First-principles data

MnFe₂Ni₃ in No. 12 (ε_biax = -1.5% in the (100) plane) was studied in GGA-PBE, where its DOS within ~0.4 eV of EF equals 1.034 states/eV per atom, its spin polarization near EF equals 7.21 % and its maximum atom-resolved spin moment equals 2.644 μB.

Within GGA-PBE, W₂MoO₉ in No. 65 (+1.5% strain applied along the [010] axis) is found to have an energy difference ΔE with respect to the unstrained lattice of 3.359 meV atom⁻¹ and a σ_uniaxial (tensile > 0) of 4.935 GPa.

Within optB88-vdW, TaMo₃S₆Se₂ in No. 6 (ε_biax = +2% in the (001) plane) (remark: doubtful) is found to have a DOS within ~0.4 eV of EF of 0.243 states/eV per atom.

Ta₂O₅ in No. 65 (under uniaxial strain of +2% in the [010] direction, other dimensions fixed) was studied in GGA-PBE, where its energy difference ΔE with respect to the unstrained lattice equals 5.832 meV atom⁻¹ and its σ_uniaxial (tensile > 0) equals 6.809 GPa.

As measured, Ag (Fm-3m) has a shear modulus of 28 GPa (fcc), a Young's modulus of 76 GPa (fcc), a C11 of 120 GPa (fcc, single crystal, 298 K) and a C12 of 93.4 GPa (A1, single crystal, 298 K, adiabatic). Ag in No. 225 was studied in revPBE, where its DOS within ~0.2 eV of EF equals 0.276 states/eV per atom, its avg. Fermi velocity vF equals 14.07 10⁵ m/s, its polycrystalline shear modulus in the Voigt-Reuss-Hill approximation equals 25.40 GPa, its isotropic Young's modulus in the Voigt–Reuss–Hill (VRH) scheme equals 68.96 GPa, its single-crystal elastic constant C11 equals 95.35 GPa and its single-crystal elastic constant C12 equals 73.11 GPa.

Pb₃Zr₂TiO₉ in No. 6 (ε_biax = -1% in the (001) plane) was studied in GGA-PBEsol, where its computed minimum vertical band gap equals 2.806 eV.

La₂PdSiO₆ in No. 123 was studied in SevenNet-0 (machine-learned potential), where its mean atomic volume equals 12 Å³ per atom.

ordered Ge₀.₃Si₀.₇ in No. 8 (-1.6% strain applied along the [010] axis) was studied in GGA-PBE, where its unit-cell edge length a equals 20.44 Å, its b-axis length equals 3.869 Å, its c-axis length equals 5.581 Å, its density equals 3.243 g/cc, its average distance from each atom to its closest neighbor equals 2.383 Å and its shortest Ge–neighbor distance in the first coordination shell equals 2.410 Å.

Within r²SCAN, Ni₄AuCuSn₂ in No. 166 (remark: doubtful: it includes the strain energy of another functional's geometry) is found to have a formation enthalpy of -0.1 eV per atom.

AlCo₃ in No. 187 was studied in WC (remark: doubtful: it includes the strain energy of another functional's geometry), where its formation enthalpy equals -0.1 eV per atom.

Within MACE-MPA-0 (machine-learned potential), IrAgNiAl₉ in No. 99 is found to have a formation enthalpy of -0.2 eV per atom.

Within PET-OMat-S (machine-learned potential), Co₃Ag₃Sn₂ in No. 25 (ε_biax = +2% in the (100) plane) is found to have an energy difference ΔE with respect to the unstrained lattice of 3.032 meV atom⁻¹ and an average in-plane normal stress (+ tensile, − compressive) of 1.391 GPa.

Ag₄Te₃ in No. 166 was studied in r²SCAN (remark: doubtful: it includes the strain energy of another functional's geometry), where its formation enthalpy equals 0.0 eV per atom.

ZrGeO₄ in No. 65 was studied in rigid-ion Morse (force field), where its lowest ω_opt(Γ) (< 0 if imaginary) equals 137.3 cm⁻¹.

tetragonal NaTaO₃ in No. 127 was studied in GGA-PBEsol, where its B0 equals 145 GPa.

A 2D sheet of ordered InTe₀.₅Se₀.₅ was studied in GGA-PBE, where its lowest ω_opt(Γ) (< 0 if imaginary) equals 32.85 cm⁻¹.

ordered W₀.₅Mo₀.₅ in No. 40 (ε_biax = +0.8% in the (010) plane) was studied in optB88-vdW, where its DOS within ~0.2 eV of EF equals 0.437 states/eV per atom.

Mn2SeTe in P-6m2 (+0.5% biaxial strain in the (11-20) plane) was studied in DFT-LDA (remark: doubtful), where its DOS within ~0.2 eV of EF equals 0.144 states/eV per atom.

Si₅C₃Ge₂ in No. 160 was studied in PET-OMat-S (machine-learned potential), where its formation enthalpy equals 0.1 eV per atom.

Within GGA-PBEsol, Pd₂Si in No. 225 is found to have a lowest ω_opt(Γ) (< 0 if imaginary) of 193.9 cm⁻¹.

GeSb2Te4 in R-3m (+1.5% biaxial strain in the (10-10) plane) was studied in PET-OMAD-S (machine-learned potential), where its mean atomic volume equals 29 Å³ per atom.

Within GGA-PBE, ordered Mg₀.₇₅Cd₀.₂₅O in No. 10 is found to have a mean distance between the cadmium site and the 6 closest atoms of 2.282 Å.

MnFePt₆ in No. 123 (ε_biax = -1.6% in the (100) plane) was studied in GGA-PBEsol, where its DOS within ~0.2 eV of EF equals 0.843 states/eV per atom, its spin polarization near EF equals -0.49 %, its maximum atom-resolved spin moment equals 3.706 μB, its energy difference ΔE with respect to the unstrained lattice equals 8.690 meV atom⁻¹ and its average in-plane normal stress (+ tensile, − compressive) equals -6.039 GPa.

As measured, unstrained TiO2 (P42/mnm) has a volume of 10.39 Å³/atom (diffraction). rutile TiO₂ (+1% strain applied along the [100] axis) was studied in revPBE, where its mean atomic volume equals 11 Å³ per atom.

TiMoNi2Si4 in P2/m was studied in GGA-PBE, where its mean atomic volume equals 13 Å³ per atom.

YGaAlN3 in Cm was studied in PET-OMAD-S (machine-learned potential), where its polycrystalline shear modulus in the Voigt-Reuss-Hill approximation equals 66.53 GPa, its isotropic Young's modulus in the Voigt–Reuss–Hill (VRH) scheme equals 175.4 GPa, its highest phonon frequency at q = 0 for the cell used in the calculation equals 728.5 cm⁻¹ and its configurational energy (Cc ordering taken as zero) equals 1.980 meV atom⁻¹.

Ca3InCrO6 in R-3c was studied in PBE+U, where its unit-cell edge length a equals 9.341 Å and its c-axis length equals 11.08 Å.

ordered W₀.₂Mo₀.₈As₀.₈P₀.₂ in No. 8 (ε_biax = +0.8% in the (001) plane) was studied in GGA-PBEsol, where its DOS within ~0.2 eV of EF equals 0.446 states/eV per atom, its energy difference ΔE with respect to the unstrained lattice equals 2.582 meV atom⁻¹ and its average in-plane normal stress (+ tensile, − compressive) equals 3.386 GPa.

AgCuAl₂S₄ in No. 82 was studied in r²SCAN, where its computed minimum vertical band gap equals 2.043 eV.

Fe4PtNi3 in C2/m was studied in SevenNet-0 (machine-learned potential), where its formation enthalpy equals -0.1 eV per atom.

Within DFT-LDA, ordered TlCl₀.₅I₀.₅ in No. 38 is found to have a formation enthalpy of -1.1 eV per atom.

When SnS1.25Se0.75 (alloy, P-3m1) is measured, the optical gap is 1.71 eV (300 K, piezoreflectance). ordered SnS₁.₂₅Se₀.₇₅ in No. 8 (Cm ordering, 33% unlike pairs) was studied in PBE+D3, where its computed band gap Eg equals 0.8 eV.